Relaxed structures from a DFT study of Fe on Si's site in Si3N4 (P31c)

They can include metastable forms and reference structures, such as a clean host or a free molecule. Learned potentials proposed many of the starting structures, and made any amorphous part.

A periodic cell (FeN48Si35, charge +1, net moment 3 μB), relaxed in DD-RSH-CAM with forces of up to 0.12 eV/Å left:
84
Lattice="3.8763 -6.7139 5.6197 -7.7525 0 5.6197 -3.8763 -6.7139 -5.6197" pbc="T T T"
N -3.866 -6.735 -3.99
N -2.676 -8.871 -2.612
N -6.332 -6.681 -2.595
N -2.584 -4.618 -2.6
N -1.688 -11.266 -1.457
N -5.041 -9.331 -1.282
N -8.783 -6.405 -1.268
N -1.023 -6.398 -1.279
N -1.159 -2.615 -1.269
Si -3.583 -8.393 -1.181
N -3.886 -6.69 -1.201
Si -5.514 -6.125 -1.163
Si -2.567 -5.585 -1.169
N -5.612 -4.397 -1.219
Fe -1.38 -10.055 0.01
Si -6.173 -9.59 0.007
Si -7.967 -7.262 0.004
Si -0.203 -7.123 0.03
Si -5.231 -3.271 0.022
Si -2.309 -2.895 0.01
N -2.706 -8.743 0.211
N -6.326 -6.749 0.217
N -2.674 -4.58 0.218
N -5.569 -9.024 1.545
N -8.776 -7.017 1.534
N -1.034 -7.03 1.534
N -5.028 -4.082 1.543
N -1.677 -2.323 1.533
Si -10.301 -7.839 1.63
Si -2.597 -7.833 1.633
Si -5.511 -7.286 1.646
Si -3.568 -5.005 1.647
Si 0.31 -11.747 1.677
N -1.147 -10.88 1.68
N -3.891 -6.693 1.666
Si -1.623 -0.582 1.652
N -3.885 -11.193 2.524
N -7.738 -4.471 2.51
N -0.007 -4.513 2.544
Si 1.537 -3.819 2.677
Si -4.097 -12.876 2.82
Si -5.228 -10.162 2.803
Si -7.973 -6.151 2.804
Si -0.235 -6.212 2.837
Si -6.171 -3.819 2.802
Si -9.082 -3.445 2.827
Si -1.36 -3.438 2.823
Si -2.315 -10.546 2.864
N -6.532 -11.31 3.035
N -2.687 -8.85 3.022
N 1.379 -6.815 3.004
N -6.336 -6.687 3.038
N -2.614 -4.612 3.023
N -6.558 -2.142 3.014
N -5.024 -9.338 4.336
N -5.543 -4.383 4.321
Si -3.548 -8.401 4.447
N -1.038 -6.424 4.356
Si 2.241 -6.322 4.393
Si -5.491 -6.109 4.441
Si -6.437 -12.319 4.451
N -3.876 -6.709 4.46
Si -2.561 -5.59 4.452
Si -7.419 -1.73 4.45
N -0.001 -8.959 5.336
N -7.647 -8.843 5.338
N -3.861 -2.227 5.312
Si -6.085 -9.646 5.634
Si -0.239 -7.282 5.636
Si -5.195 -3.261 5.586
N -6.599 -11.284 5.823
N -2.616 -8.803 5.833
N 1.421 -6.757 5.822
N -2.67 -4.566 5.828
N -6.481 -2.119 5.827
N -6.313 -6.645 5.854
N -5.545 -9.042 7.143
N -5.028 -4.096 7.108
Si -5.502 -7.298 7.231
N -1.031 -7.01 7.162
Si -3.556 -5.016 7.244
Si -2.559 -7.828 7.263
N -3.882 -6.711 7.271
N -3.866 -6.746 10.061

A periodic cell (FeN48Si35, charge +2, net moment 2 μB), relaxed in HSE06 with forces of up to 0.13 eV/Å left:
84
Lattice="3.8763 -6.7139 5.6197 -7.7525 0 5.6197 -3.8763 -6.7139 -5.6197" pbc="T T T"
N -3.874 -6.736 -3.952
N -2.652 -8.853 -2.583
N -6.333 -6.69 -2.582
N -2.64 -4.595 -2.594
N -1.669 -11.192 -1.317
N -5.011 -9.334 -1.262
N -8.787 -6.405 -1.272
N -1.045 -6.379 -1.281
N -5.576 -4.405 -1.267
N -1.167 -2.618 -1.273
Si -3.55 -8.412 -1.171
Si -5.526 -6.135 -1.152
Si -2.575 -5.567 -1.156
N -3.883 -6.708 -1.096
Fe -1.27 -10.013 -0.033
Si -6.18 -9.594 -0.006
Si -7.987 -7.267 0.002
Si -0.244 -7.157 0.015
Si -5.221 -3.272 -0.003
Si -2.305 -2.875 0.01
N -2.58 -8.754 0.226
N -6.337 -6.741 0.231
N -2.678 -4.567 0.231
N -5.554 -9.031 1.531
N -8.796 -7.01 1.529
N -5.047 -4.09 1.532
N -1.682 -2.317 1.542
Si 0.327 -11.763 1.649
N -1.173 -10.876 1.57
Si -10.306 -7.852 1.638
N -1.019 -6.988 1.552
Si -2.513 -7.832 1.685
Si -5.55 -7.311 1.656
N -3.878 -6.704 1.739
Si -3.564 -4.954 1.662
Si -1.636 -0.589 1.657
N -3.891 -11.202 2.5
N -7.767 -4.468 2.491
N 0.01 -4.472 2.506
Si -4.106 -12.89 2.816
Si -2.336 -10.568 2.831
Si -5.238 -10.172 2.796
Si -7.998 -6.146 2.796
Si -0.208 -6.146 2.835
Si -6.197 -3.819 2.798
Si 1.574 -3.823 2.788
Si -9.108 -3.433 2.821
Si -1.33 -3.428 2.816
N -6.52 -11.32 3.021
N -2.666 -8.87 3.028
N -6.356 -6.689 3.031
N 1.421 -6.715 3.018
N -2.615 -4.584 3.036
N -6.563 -2.138 3.014
N -5.046 -9.338 4.332
N -1.023 -6.409 4.35
N -5.567 -4.39 4.327
Si -6.442 -12.318 4.437
Si -3.56 -8.449 4.447
N -3.878 -6.712 4.38
Si 2.252 -6.21 4.449
Si -5.539 -6.104 4.432
Si -2.525 -5.566 4.451
Si -7.434 -1.724 4.453
N -0.002 -8.953 5.312
N -7.727 -8.864 5.305
N -3.871 -2.233 5.307
Si -6.139 -9.625 5.628
Si -0.222 -7.273 5.63
Si -5.217 -3.27 5.609
N -6.596 -11.279 5.817
N -2.63 -8.823 5.827
N 1.426 -6.757 5.841
N -6.333 -6.715 5.829
N -2.675 -4.572 5.832
N -6.499 -2.123 5.835
N -5.579 -9.029 7.146
N -5.038 -4.097 7.139
Si -5.514 -7.295 7.248
N -1.032 -7.022 7.154
N -3.88 -6.716 7.191
Si -2.553 -7.841 7.256
Si -3.57 -5.005 7.25
N -3.867 -6.737 10.061
